Calculated properties

| Crystal | Space group | System | Functional | Remark | Result | expt. |
|---|---|---|---|---|---|---|
| ZnCu | R-3m, #166 | Al_Zn, 1/16 substitution | DFT-PBEsol | - | substitutional energy -0.2 eV | - |
| lutecium (Lu) | P63/mmc, #194 | (0001) face, thickness t = 16.1 Å | DFT-PBE | - | vacuum work function 3.2 eV | Lu (P63/mmc): work function 3.14 eV (thermionic) |
| Cr2NiMgO8 | C2/m, #12 | - | DFT-PBEsol | - | net magnetization 0.2 μB/atom | - |
| Ca2CuO3 | Immm | (001) surface, 6.0 Å film | DFT-PBEsol | - | surface energy 0.9 J/m² | - |
| AlCuTa | Amm2, #38 | neutral Vac_Ta (next to 5 Al, 7 Cu and 4 Ta), simulation box of 36 atoms | DFT (r2SCAN) | - | average outward breathing displacement of the defect's nearest neighbours 0.005 Å; maximum host-atom displacement 0.074 Å | - |
| zinc(II) chloride (ZnCl2) | R-3m, #166 | 2D sheet, 4 layers thick | rev-vdW-DF2 | - | electron affinity 3.8 eV | - |
| PdSe2 | Pbca | Bi substituting for Se, 1 in 16 | DFT (r2SCAN) | doubtful: it includes the strain energy of another functional's geometry | substitutional energy -0.2 eV | - |
| Au2Ag | Immm, #71 | (0 1 0) face, thickness t = 10.2 Å | PBE+D3(BJ) | - | density of electronic states g(E) within roughly 0.2 eV on either side of the Fermi level 0.254 states/eV per atom | - |
| Co2Fe | P-3m1, #164 | - | PET-OMat-S (machine-learned potential) | - | formation energy 0.0 eV atom⁻¹ | - |
| hexagonal WSi2 | P6222 | (11-20) surface, 7.6 Å film | optB88-vdW | doubtful: it includes the strain energy of another functional's geometry | surface energy 2.0 J/m² | - |
| ZnCdMgO3 | P3m1, #156 | neutral Vac_O (next to 3 Mg and 1 Zn), 36-atom supercell, elemental reference states | DFT (r2SCAN) | - | formation energy 5.6 eV | - |
| Al2TiRu3 | P-3m1, #164 | - | PET-OMat-S (machine-learned potential) | - | volume 14 Å³ per atom | - |
| aluminium orthophosphate (AlPO4) | I-4, #82 | Ge_Al, 1/5 substitution | r2SCAN+rVV10 | - | computed largest energy gap near the Fermi level 3.682 eV; computed energy gap between occupied and unoccupied states 0.817 eV | undoped AlPO4 (phase not stated): optical gap 8.1 eV |
| Nb2CN | R-3m | Ti substituting for Nb, 25% Ti | DFT-PBE | - | density of electronic states g(E) within roughly 0.4 eV on either side of the Fermi level 0.357 states/eV per atom | - |
| Ni3CoTi2Si6 | Amm2, #38 | neutral Vac_Ni (site 1 of 2), 24-atom supercell, elemental reference states | DFT (r2SCAN) | doubtful: it includes the strain energy of another functional's geometry | formation energy 2.1 eV | - |
| KRbCl2 | R-3m, #166 | (11-20) face, thickness t = 4.5 Å | PBE0@PBE | - | electron affinity 0.9 eV | - |
| PtSnTiSe6 | Cm, #8 | 2D sheet, layer number N = 1 | DFT-PBE | - | electron affinity 4.8 eV | - |
| Cd3Mg2Te5 | Cm, #8 | - | HSE06@PBE | - | computed largest energy gap near the Fermi level 1.931 eV; computed energy gap between occupied and unoccupied states 1.931 eV | Cd0.6Mg0.4Te (alloy, F-43m): band gap 2.35 eV (film, 5 K) |
| SnSi2CGe2 | Imm2, #44 | - | DFT (LDA) | - | G_H 70.59 GPa; polycrystalline Young's modulus (Hill) 171.3 GPa; VRH Poisson's ratio 0.213; calculated Vickers hardness (empirical relation) 10.66 GPa; speed of sound (longitudinal, polycrystalline) 6.217 km/s; v_t (polycrystal) 3.752 km/s | - |
| Ga2TeSe | R3m, #160 | 2D sheet, 4 layers thick | HSE06@PBE | doubtful | electron affinity 4.7 eV | - |
| BiSb3Se2Te4 | R3m, #160 | Mg_Sb (site 2 of 3), x_Mg = 16.7% | PBE+D3(BJ) | - | a-axis length 4.186 Å; c lattice constant 58.11 Å; mean dopant-site bond length (CN = 6) 2.896 Å; relative change in volume per atom -2.433 % | - |
| beta-trigermanium tetranitride | P63/m, #176 | neutral Vac_N (site 2 of 2), Ge-rich case, periodic cell with 28 atoms | MS2 | doubtful: it includes the strain energy of another functional's geometry | formation energy 2.7 eV | - |
| SnSi4C5 | R3m, #160 | B_C (site 1 of 5), x_B = 6.67% | PBE+D3(BJ) | doubtful | total magnetic moment per cell 0.117 μB; highest spin magnetic moment among all atomic sites 0.040 μB | - |
| magnesium metasilicate (MgSiO3) | C2/m, #12 | (1 0 0) face, thickness t = 20.7 Å | rigid-ion Morse (force field) | - | surface energy 1.2 J/m² | - |
| ZnCd2S2Se | Imm2, #44 | (0 1 0) face, thickness t = 8.3 Å | PET-OMat-S (machine-learned potential) | - | surface energy 0.3 J/m² | - |
| W3Mo2 | Fmmm | (010) surface, 9.0 Å film | DFT (r2SCAN) | doubtful: it includes the strain energy of another functional's geometry | surface energy 3.4 J/m² | - |
| InGaS2 | P-6m2 | - | revPBE+D3(BJ) | - | computed largest energy gap near the Fermi level 1.085 eV; computed energy gap between occupied and unoccupied states 1.085 eV | - |
| TiO2 | Pnma | (001) surface, 9.0 Å film | WC | doubtful: it includes the strain energy of another functional's geometry | surface energy 0.8 J/m² | TiO2 (rutile, P42/mnm): mean surface energy 2.2 J/m² (surface enthalpy) |
| wurtzite ZnO | P63mc | (10-10) surface, 5.6 Å film | PBE+D3 | - | ionisation energy 6.0 eV | ionisation energy 8 eV ((10-10) face) |
| NbSiC2 | P3m1, #156 | P_C (site 1 of 6), 1/18 substitution | DFT-PBE | - | a-axis length 3.255 Å; c lattice constant 16.62 Å; mean dopant-site bond length (CN = 4) 2.247 Å; relative change in volume per atom 2.874 % | - |
| Sb2Se2Te | R3m, #160 | at a (0001) biaxial strain of -1% | PBE+D3(BJ) | - | a-axis length 4.067 Å; c lattice constant 28.89 Å | unstrained Sb2Se2Te (R3m): a = 4.112, c = 29.495 Å (diffraction) |
| PbBaS2 | P21/c, #14 | - | DFT (r2SCAN) | - | average distance between Pb and its 3 nearest neighbours 2.765 Å | - |